DFT results

At the MACE-MPA-0 (machine-learned potential) level, PdPt2Ni12 (space group C2/m) shows an incompressibility of 211 GPa.
At the PBE level, a Sb dopant on a Si site (SbSi) in cubic barium silicide (space group P4_132, no. 213) (substitution level 1/16) shows a lattice parameter a of 6.840 Å, an average of the 3 shortest interatomic distances from the doping site of 2.751 Å and a volume change per atom of 3.131 %.
According to HSE06@PBE, a P dopant on an O site (PO) in stishovite (silicon(IV) oxide) (substitution level 1/16) (remark: doubtful) has a calculated largest energy gap near the Fermi level of 2.161 eV. Experiment gives undoped SiO2 (P42/mnm) an optical gap of 8.75 eV (single crystal, 290 K, optical absorption threshold).
According to PBE, Ti2N2O (space group Cmc2_1, no. 36) (remark: doubtful: it includes the strain energy of another functional's geometry) has a formation enthalpy of -1.8 eV atom⁻¹.
According to PET-MAD-S 1.6 (machine-learned potential), a two-dimensional (2D) nanosheet of Bi6Te6SeS2 (remark: doubtful: the cell and its end members may not have kept one structure) has a ΔE_mix vs. isostructural 2D Bi2Te2Se and 2D Bi2Te2S of 1.964 meV/atom.
At the PET-OMAD-S (machine-learned potential) level, Au5CuSn6 (space group P-3m1, no. 164) shows a C44 of 28.99 GPa.
According to PBE, a neutral N vacancy (VN) (site 5 of 7) in Hf7ZrCN7 (space group P1, no. 1) (32-atom simulation cell) has a DOS near E_F (about ±0.4 eV) of 0.272 states/eV per atom.
According to PBE+D3(BJ), a sheet of TaNbS2Se2 (space group C2/m) (2 layers) has a nearest-neighbor distance averaged over all atoms of 2.508 Å, a separation of the outermost nuclei along the surface normal of 9.643 Å and a mean spacing of neighbouring layers of 6.200 Å.
At the MACE-MPA-0 (machine-learned potential) level, the (100) face of LaSbOSe2 (space group P4/nmm, no. 129) (4.1-Å-thick slab) shows a surface energy γ of 0.3 J/m^2.
At the r²SCAN+D3(BJ) level, a Sb dopant on a Mg site (SbMg) (next to 6 Te) in CdMg4SeTe4 (space group R-3m, no. 166) (dopant: Sb, 25%) shows a DOS near E_F (about ±0.4 eV) of 0.184 states/eV per atom.
According to PBE, a sheet of HfNbSe4 has a lattice parameter a of 3.618 Å, a lattice parameter b of 6.298 Å, a nearest-neighbor distance averaged over all atoms of 2.637 Å, a separation of the outermost nuclei along the surface normal of 3.265 Å and an avg. distance from Nb to its 6 NNs of 2.632 Å.
According to PBE, the (11-20) face of ordered Ga0.5Al0.5As (space group P3m1, no. 156) (10.0-Å-thick slab) has a valence band maximum below the vacuum level of 5.3 eV.
At the PBEsol level, a slab model of the (110) surface of HfCd (~9 Å slab cut parallel to {100} of the cubic parent structure, with Tl occupying the outermost Cd sites) shows a work function φ of 4.0 eV.
At the SevenNet-0 (machine-learned potential) level, Hf4ZrAl3 (space group P-6m2, no. 187) shows a C44 of 34.21 GPa, a maximum phonon frequency at Γ (simulation cell) of 248.1 cm-1, a formation energy referenced to the P-6m2 phases of HfZr and HfAl of -47.99 meV/atom, a polycrystalline Poisson's ratio ν (Hill average) of 0.398, an isotropic aggregate V_P of 3.956 km/s and a transverse sound velocity v_t of the polycrystalline aggregate of 1.627 km/s.
According to PBEsol, the (11-20) face of rhombohedral germanium(II) telluride (10.4-Å-thick slab) has a surface energy γ of 0.4 J/m^2.
At the PBEsol level, V2RuCoGe2 (space group Pmn2_1, no. 31) shows a calculated band gap of 0.0 eV.
According to PBE+D3(BJ), AgInCl4 (space group P-1) has a mean atomic volume of 25 Å³/atom.
According to optB88-vdW, a neutral Hf vacancy (VHf) in ordered Hf0.25Zr0.75O2 (space group P-4m2, no. 115) (48-atom simulation cell) has a total magnetization of the cell of 4 μB and a maximum local spin moment of 0.676 μB.
According to PET-OMat-S (machine-learned potential), Cd4SSeTe2 (space group Cm, no. 8) has a mean atomic volume of 32 Å³/atom.
According to RPBE+D3+U, a sheet of ZnCl2 (space group R-3m) (1 layer) has an energy of cleavage of 0.2 J/m^2.
At the PBE level, CrSn2 (space group P6_222, no. 180) shows a calculated band gap of 0.0 eV.
At the r²SCAN level, a Bi dopant on a S site (BiS) (site 1 of 2) in ordered HgS0.5Se0.5 (space group P3m1, no. 156) (substitution level 1/8) shows a substitution energy of 1.7 eV.
According to PBE0@PBE, the (11-20) face of Mg2PBr (space group R3m, no. 160) (12.7-Å-thick slab) has a conduction band minimum below the vacuum level of 3.6 eV.
At the PBE level, a two-dimensional (2D) nanosheet of ordered W0.5Mo0.5Se2 (space group Pmma, no. 51) (2 monolayers) shows a conduction band minimum below the vacuum level of 3.9 eV.